Computed values

## LaCuSb2 in P4/nmm, no. 129
r2SCAN results
electrical resistivity at 300 K: 41.7 μΩ cm

## zirconium carbosulfide MAX phase in P6_3/mmc, no. 194
r2SCAN results
electrical resistivity at 300 K: 16.1 μΩ cm
observed: resistivity 176 μΩ cm (211 MAX phase, hexagonal, ceramic, 99.2% dense, 293.15 K, four-probe)

## TiAsTe in Immm, no. 71
r2SCAN results
electrical resistivity at 300 K: 51.3 μΩ cm

## WAl5 in P6_322, no. 182
PBEsol results
electrical resistivity at 300 K: 11.2 μΩ cm